First-principles data

crystal, space group, case, experiment, theory, remark, result
FGdSe, "P4/nmm, No. 129", -, -, r2SCAN meta-GGA, -, bulk modulus 98 GPa
Nb3Ta2Ti, "P4/mmm, No. 123", -3% strain applied along the [110] axis, -, optB86b-vdW, -, DOS within ~0.2 eV of EF 1.673 states/eV per atom
Mo2V5, "R-3m, No. 166", -, -, PET-OMat-S (machine-learned potential), without LO-TO splitting, highest Γ-point phonon frequency 264 cm-1
MgOY3, "Pm-3m, No. 221", -, -, MACE-MPA-0 (machine-learned potential), -, Poisson's ratio from the Hill-averaged bulk and shear moduli 0.259; polycrystalline P-wave velocity 5.356 km s⁻¹; aggregate shear-wave velocity VS 3.056 km s⁻¹; Debye temperature derived from elastic moduli 356.8 K
CN3V4, "P2/m, No. 10", -, -, MACE-MPA-0 (machine-learned potential), without LO-TO splitting, highest Γ-point phonon frequency 563 cm-1
Fe3Si2W, "P4/mmm, No. 123", +1.5% strain applied along the [100] axis, -, WC, -, DOS within ~0.2 eV of EF 0.523 states/eV per atom
Ge2Ti, "Fddd, No. 70", fixed TiSi2 cell, -, DFT (PBEsol), -, DOS within ~0.2 eV of EF 0.334 states/eV per atom; intraband plasma frequency ωp (isotropic average) 5.270 eV; orientation-averaged ρλ product 12.56 10⁻¹⁶ Ω m²
AsCu3S4, "P-43m, No. 215", +1% strain applied along the [110] axis, unstrained AsCu3S4 (Pmn21): volume = 18.27 Å³/atom (diffraction), PET-OMat-S (machine-learned potential), -, volume per atom 18.7 Å^3/atom
Mo3Ta2, "I4/mmm, No. 139", -, -, DFT (PBEsol), without LO-TO splitting, highest Γ-point phonon frequency 264 cm-1
Ca2Ag3Au, R-3m, -, -, DFT (PBEsol), -, formation energy -0.38 eV atom⁻¹
AsBaISr, "R3m, No. 160", -, -, HSE06 hybrid DFT, -, electron effective mass 0.45 m₀
cubic perovskite FeO3Sr, -, -, "saturation moment per atom = 0.7 μB (in a saturating field, 4 K, pulsed-field magnetization along [111])", DFT (PBEsol), -, magnetization M 0.69 μB/atom
AlCu, "Pm-3m, No. 221", biaxially strained by +1.6% in the (001) plane, -, r2SCAN meta-GGA, -, lowest optical-branch frequency at the BZ center (negative for an imaginary mode) 260.5 cm-1
CsLa2O4Rb, "P-6m2, No. 187", -, -, DFT (PBEsol), -, Debye temperature derived from elastic moduli 285.2 K
AuBr2I2K5, "Cm, No. 8", -, -, vdW-DF3-opt1, doubtful: it includes the strain energy of another functional's geometry, formation energy -1.54 eV atom⁻¹
Mo2RuTi2, "I4/mmm, No. 139", -, -, HSE06 hybrid DFT, -, DOS within ~0.2 eV of EF 0.387 states/eV per atom
BOs, "Immm, No. 71", -, -, DFT-LDA, -, DOS within ~0.2 eV of EF 0.235 states/eV per atom; average electron speed at the Fermi level 7.650 10⁵ m/s
Au6PdZn, "I4/mmm, No. 139", -, -, PET-MAD-S 1.6 (machine-learned potential), -, C44 29.70 GPa; Poisson's ratio from the Hill-averaged bulk and shear moduli 0.405; polycrystalline P-wave velocity 3.018 km s⁻¹; aggregate shear-wave velocity VS 1.204 km s⁻¹; Debye temperature derived from elastic moduli 158.3 K
B4Hf3Ti, "Pmm2, No. 25", -, -, HSE06 hybrid DFT, -, volume per atom 12.4 Å^3/atom
CaO3Ta, "P4/mbm, No. 127", -, -, DFT (PBEsol), -, DOS within ~0.4 eV of EF 0.254 states/eV per atom; Hill-averaged shear modulus GH 78.89 GPa; aggregate Young's modulus Y (VRH) 206.8 GPa; C11 240.5 GPa; C12 140.0 GPa; C13 113.9 GPa
AlO4Os, "P2_1/c, No. 14", -, -, rev-vdW-DF2, doubtful: it includes the strain energy of another functional's geometry, formation energy -1.97 eV atom⁻¹
InOSn3, "Pm-3m, No. 221", biaxially strained by -2% in the (001) plane, -, DFT (PBEsol), -, lowest optical-branch frequency at the BZ center (negative for an imaginary mode) -185.8 cm-1
As3La6P, "Cm, No. 8", -, -, DFT (PBEsol), -, DOS within ~0.2 eV of EF 0.908 states/eV per atom
Ag2CdSe4Si, "Pmn2_1, No. 31", -, -, AM05, -, electron effective mass 0.09 m₀
Cd2CsP2Rb, "P4mm, No. 99", biaxially strained by +0.8% in the (001) plane, -, r²SCAN+D4+SOC, -, volume per atom 28.8 Å^3/atom
Al2PtSc6, "P-62m, No. 189", fixed Hf6PtAl2 cell, -, PET-OMAD-S (machine-learned potential), -, lowest optical-branch frequency at the BZ center (negative for an imaginary mode) 88.04 cm-1
MnCo2Sn, P4/mmm, -, "MnCo2Sn (Fm-3m): saturation moment per atom = 1.24 μB (low temperature compared to Tc, SQUID magnetometry)", DFT-LDA, -, magnetization M 1.25 μB/atom
MgS2Se2Zn3, "Amm2, No. 38", -, -, DFT (PBEsol), -, ε(0) 9.1
CrB-type BNi, -, "+6.75% shear, axes [100] and [010]", -, HSE06 hybrid DFT, -, lowest optical-branch frequency at the BZ center (negative for an imaginary mode) 202.7 cm-1
Mg3NiO4, "Pm-3m, No. 221", +1.5% strain applied along the [110] axis, -, r2SCAN meta-GGA, -, magnetization M 0.00 μB/atom
CoMn2Sn3, "Cmmm, No. 65", -, -, DFT (PBEsol), -, bulk modulus 124 GPa
GeSi3, "P3m1, No. 156", 8 GPa, "Si0.75Ge0.25 (diamond-type random alloy, Fd-3m): highest zone-centre phonon = 502 cm⁻¹ (film, 300 K, Raman scattering)", r2SCAN meta-GGA, without LO-TO splitting, highest Γ-point phonon frequency 541 cm-1